Within B3PW91, V_Sr× in Al2SrSe2Te2 (Cccm, orthorhombic) (28-atom cell) (remark: doubtful: the k-mesh, or the interpolation on it, may be too coarse) is found to have a theoretical widest gap near the Fermi level of 2.333 eV, a net spin moment of the cell of 0.500 μB and a largest spin moment on one atom of 0.070 μB. As measured, undoped TeO2 (amorphous) has an optical gap of 3.44 eV. A vanadium dopant on a Te site in TeO2 (C2/c, monoclinic) (1 in 8) was studied in hybrid DFT (HSE06), where its theoretical widest gap near the Fermi level equals 3.030 eV, its theoretical gap between filled and empty levels equals 3.030 eV, its net spin moment of the cell equals 1 μB and its largest spin moment on one atom equals 0.982 μB. Experimentally, undoped SrTiO3 (perovskite, Pm-3m) has a band gap of 3.27 eV. Sb_Ti in SrTiO3 (strontium titanium oxide) (Imma, orthorhombic) (1 in 6) was studied in hybrid DFT (HSE06), where its theoretical widest gap near the Fermi level equals 3.689 eV and its theoretical gap between filled and empty levels equals 0.000 eV. Experimentally, FeBiO3 (R3c) has an ordered moment of 3.75 μB (R3c, for Fe). alpha-FeBiO3 was studied in DD-r2SCANH, where its theoretical widest gap near the Fermi level equals 2.842 eV, its theoretical gap between filled and empty levels equals 2.842 eV and its largest spin moment on one atom equals 3.987 μB. Within hybrid DFT (HSE06), a neutral O vacancy in BaVAsO6 (P312) (27-atom cell) (remark: doubtful) is found to have a theoretical widest gap near the Fermi level of 2.063 eV. Within B1WC, V_Co× in heterogenite (HCoO2) (R-3m, rhombohedral) (64-atom cell) (remark: doubtful: the cell's symmetry or starting geometry may have kept it from a lower structure) is found to have a theoretical widest gap near the Fermi level of 1.561 eV, a theoretical gap between filled and empty levels of 0.912 eV and a largest spin moment on one atom of 0.310 μB. Experiment gives Cu3AsS4 (Pmn21) a band gap of 1.24 eV. orthorhombic Cu3AsS4 was studied in GW (G₀W₀@r2SCAN), where its theoretical widest gap near the Fermi level equals 0.807 eV and its theoretical gap between filled and empty levels equals 0.480 eV. V_Al× in Ta2Co2AlSb (tantalum cobalt aluminum antimonide) (I-42d, tetragonal) (24-atom cell) was studied in hybrid DFT (HSE06), where its theoretical widest gap near the Fermi level equals 0.478 eV and its theoretical gap between filled and empty levels equals 0.000 eV. Within SOGGA, Lu3AlO6 (lutetium aluminum oxide) (R-3, rhombohedral) is found to have a theoretical widest gap near the Fermi level of 4.147 eV and a theoretical gap between filled and empty levels of 4.147 eV. Within DFT (LDA), Se_i× in SnHf2S4Se2 (Cm, monoclinic) (27-atom cell) is found to have a theoretical widest gap near the Fermi level of 0.472 eV and a theoretical gap between filled and empty levels of 0.472 eV. VOF2 (P21/c) was studied in DFT (r2SCAN), where its theoretical widest gap near the Fermi level equals 1.928 eV and its theoretical gap between filled and empty levels equals 0.874 eV. H_i× in K2ThSnSe4 (potassium thorium tin selenide) (P2/m, monoclinic) (32-atom cell) was studied in r2SCANh, where its theoretical widest gap near the Fermi level equals 1.672 eV and its largest spin moment on one atom equals 0.076 μB. Within TASK, Zr substituting for Ag in AgCu2PS4 (Pmn21) (1 in 4) is found to have a theoretical widest gap near the Fermi level of 0.632 eV and a theoretical gap between filled and empty levels of 0.552 eV. O_F (site 1 of 2) in trirutile-type TiLi2F6 (8.33% O) was studied in evGW@r2SCAN, where its theoretical widest gap near the Fermi level equals 6.636 eV and its theoretical gap between filled and empty levels equals 6.636 eV. Fe_Ga (site 1 of 2) in In2GaAs3 (indium gallium arsenide) (R3, rhombohedral) (1 in 4) was studied in HSE12, where its theoretical widest gap near the Fermi level equals 0.878 eV, its theoretical gap between filled and empty levels equals 0.878 eV, its net spin moment of the cell equals 5 μB and its largest spin moment on one atom equals 3.928 μB. Within hybrid DFT (HSE06), In_Al× in In2Ga4AlAs7 (indium gallium aluminum arsenide) (R3m, rhombohedral) (56-atom cell) is found to have a theoretical widest gap near the Fermi level of 0.682 eV and a theoretical gap between filled and empty levels of 0.682 eV. Within DFT (r2SCAN), In3Ga2Al2As7 (P1) is found to have a theoretical widest gap near the Fermi level of 0.864 eV and a theoretical gap between filled and empty levels of 0.864 eV. Within DFT (r2SCAN), O_F (site 1 of 3) in Cs3YF6 (cesium yttrium fluoride) (P-1, triclinic) (1 in 18) is found to have a theoretical widest gap near the Fermi level of 3.400 eV and a theoretical gap between filled and empty levels of 2.079 eV. As_S in CsLaS2 (cesium lanthanum sulfide) (R-3m, rhombohedral) (1 in 14) was studied in hybrid DFT (HSE06), where its theoretical widest gap near the Fermi level equals 1.278 eV, its theoretical gap between filled and empty levels equals 1.005 eV, its net spin moment of the cell equals 1 μB and its largest spin moment on one atom equals 0.341 μB. Within hybrid DFT (HSE06), TlCdZrF7 (thallium cadmium zirconium fluoride) (Cmcm, orthorhombic) is found to have a theoretical widest gap near the Fermi level of 6.398 eV and a theoretical gap between filled and empty levels of 6.398 eV. O substituting for N in a sheet of AlB2N3 (16.7% O) was studied in HISS, where its theoretical widest gap near the Fermi level equals 2.450 eV, its theoretical gap between filled and empty levels equals 2.190 eV, its net spin moment of the cell equals 1 μB and its largest spin moment on one atom equals 0.117 μB. Mg_Hg× (site 1 of 2) in Mg3Hg2ZnTe6 (magnesium mercury zinc telluride) (P3m1, trigonal) (36-atom cell) was studied in BLYP, where its theoretical widest gap near the Fermi level equals 0.468 eV and its theoretical gap between filled and empty levels equals 0.468 eV. O_N (site 2 of 3) in Sc4In3N7 (scandium indium nitride) (R3, rhombohedral) (1 in 14) was studied in TPSS, where its theoretical widest gap near the Fermi level equals 1.954 eV and its theoretical gap between filled and empty levels equals 0.000 eV. In the lab, SiC (R3m) shows a band gap of 2.86 eV (21R, 4.2 K, indirect, exciton gap (exciton binding energy not added)). Within DD-r2SCANH, 21R-SiC is found to have a theoretical widest gap near the Fermi level of 3.145 eV and a theoretical gap between filled and empty levels of 3.145 eV.